Simulation summary

formula; symmetry; case; theory; remark; result; lab value
tetragonal Ge5STe4; I4/mmm; P = 1.5 GPa; PBE; -; average volume per atom 25.1 Å^3/atom; -
cubic Nb3InN4; Pm-3m; -; LDA; -; density of states within about 0.2 eV of the Fermi energy 0.553 states/eV per atom; -
rhombohedral Sb2FeGaO6; R3; -3% biaxial strain parallel to (0001); HSE06; -; calculated bandgap 2.66 eV; -
germanium(II) sulfide (GeS); -; two-dimensional structure, biaxial in-plane strain ε = -1%; MACE-MPA-0 (machine-learned potential); without LO-TO splitting; highest-frequency Γ mode without LO–TO splitting 302 cm^-1; -
MoSSe; -; two-dimensional structure; LDA; doubtful; conduction band minimum below the vacuum level 4.51 eV; -
trigonal mercury oxide (HgO); P3221; uniaxial strain ε = +1.5% along [1-100]; PBE+D3(BJ); -; average volume per atom 17.0 Å^3/atom; unstrained HgO (Imm2): volume = 16.13 Å³/atom (diffraction)
cubic Cr6Cu2CN; Fm-3m; +3.6% biaxial strain parallel to (111); r2SCAN; -; average volume per atom 11.1 Å^3/atom; -
NiAu2In3; P3m1; -; r2SCAN; doubtful: it includes the strain energy of another functional's geometry; formation energy from the elements 0.01 eV/atom; -
cubic AgCu2Sn; F-43m; -; RPBE; doubtful: it includes the strain energy of another functional's geometry; formation energy from the elements 0.17 eV/atom; -
monoclinic Sc2InGaO6; Cm; +1.2% biaxial strain parallel to (001); PBEsol; -; "maximum distance from Ga to its first-shell neighbors 2.319 Å; out-of-plane strain normal to (001) -1.188 %"; -
Sn2Ge2SeTe3; -; two-dimensional structure, biaxial in-plane strain ε = +1.6%; r²SCAN+rVV10; doubtful; conduction band minimum below the vacuum level 3.74 eV; -
cubic CsPbF3; Pm-3m; +1% uniaxial strain along [111], other dimensions held; LDA; -; "mean nearest-neighbour (NN) spacing 2.560 Å; minimum distance from F to its nearest neighbors 2.367 Å; maximum distance from F to its first-shell neighbors 2.367 Å"; -
3R-molybdenum(IV) sulfide; R3m; +2.25% biaxial strain parallel to (0001); PBE+D3(BJ); without LO-TO splitting; highest-frequency Γ mode without LO–TO splitting 452 cm^-1; unstrained MoS2 (P63/mmc): highest zone-centre phonon = 470 cm⁻¹ (300 K, infrared reflectivity)
monoclinic HfZr3N4; C2/m; uniaxial strain ε = -2.4% along [100]; PET-OMat-S (machine-learned potential); -; "strain energy 6.822 meV atom⁻¹; uniaxial tensile stress (negative in compression) -7.777 GPa"; -
ZrSSe; -; two-dimensional structure, biaxial in-plane strain ε = -1.6%; WC; -; "direction-averaged hole mass m_h (harmonic mean) 0.183 m_0; strain energy 6.412 meV atom⁻¹; avg. in-plane σ_2D (tension > 0) -1.521 N/m"; -
SnSe2; -; sheet; PBEsol; -; conduction band minimum below the vacuum level 5.25 eV; -
LuGaO3; C2/m; -; WC; doubtful: it includes the strain energy of another functional's geometry; formation energy from the elements -2.63 eV/atom; -
tetragonal InGaPAs; P-4m2; -; PBEsol; -; average volume per atom 24.0 Å^3/atom; -
CuAu-ordered GaAlN2; -; uniaxial strain ε = -1% along [001]; revPBE+D3(BJ); -; "strain energy 0.558 meV atom⁻¹; uniaxial tensile stress (negative in compression) -1.613 GPa"; -
gallium monotelluride (GaTe); -; two-dimensional structure; PBE+D3(BJ); -; direction-averaged hole mass m_h (harmonic mean) 2.045 m_0; -
CsCr2O6; Fd-3m; on the lattice of CsMo2O6; PBE; -; total magnetic moment per atom 0.11 Bohr magnetons per atom; -
tetragonal CuTaCo2; P4/mmm; -; revPBE; -; calculated bandgap 0.00 eV; -
hexagonal Ni2In; P63/mmc; -; PBEsol; doubtful; density of states within about 0.2 eV of the Fermi energy 0.639 states/eV per atom; -
monoclinic LiYO2; -; +2.4% biaxial (001) strain at constant perpendicular cell length; PBE; -; "strain energy 10.32 meV atom⁻¹; ⟨σ_∥⟩ (tension positive) 5.332 GPa"; -
B1 lead monoselenide; -; -; CHGNet 0.3.0 (machine-learned potential); -; "isotropic shear modulus μ (Hill approximation) 4.21 GPa; VRH-averaged elastic modulus E 12.13 GPa; stiffness matrix element C11 41.32 GPa; stiffness matrix element C12 30.90 GPa; stiffness matrix element C44 3.65 GPa; Voigt-Reuss-Hill Poisson ratio ν_VRH 0.441"; shear modulus = 25.3 GPa (300 K, ultrasonic pulse-echo), Young's modulus = 64.8 GPa, C11 = 123.7 GPa (rock salt, 298 K), C12 = 19.8 GPa (rock salt, 195.8 K), C44 = 15.53 GPa (cubic, single crystal, 298 K), Poisson's ratio = 0.29 (rock salt, ultrasonic sound velocity)
AgYO2; P63/mmc; -0.5% biaxial strain in the (11-20) plane; HSE06@PBE; -; calculated lowest direct bandgap 4.373 eV; -
V4GaS8; F-43m; +1.2% uniaxial strain along [001]; LDA; doubtful: the average over energy may be far from the value at the Fermi level itself, and can even change the other way; "density of states within about 0.4 eV of the Fermi energy 0.511 states/eV per atom; spin polarisation in the vicinity of the Fermi level -12.59 %"; -
Nb4CN3; Cmmm; -; LDA; -; average volume per atom 10.6 Å^3/atom; -
tetragonal W2PtGa5; P4/mmm; at the lattice parameters of W2PtAl5; PW91; -; calculated bandgap 0.00 eV; -
monoclinic Ba2HgZnO4; P2; -; LDA; -; direction-averaged hole mass m_h (harmonic mean) 5.023 m_0; -
FeCo4Ni3; P3m1; -; MEAM (force field); -; "isotropic shear modulus μ (Hill approximation) 87.39 GPa; VRH-averaged elastic modulus E 229.9 GPa; stiffness matrix element C11 326.5 GPa; stiffness matrix element C12 150.1 GPa; stiffness matrix element C13 137.6 GPa; stiffness matrix element C33 365.6 GPa"; -
tetragonal BaPbSn2O6; I-42m; +3% biaxial (001) strain at constant perpendicular cell length; PBE; -; "mean nearest-neighbour (NN) spacing 2.258 Å; minimum distance from O to its nearest neighbors 2.102 Å; maximum distance from O to its first-shell neighbors 2.153 Å"; -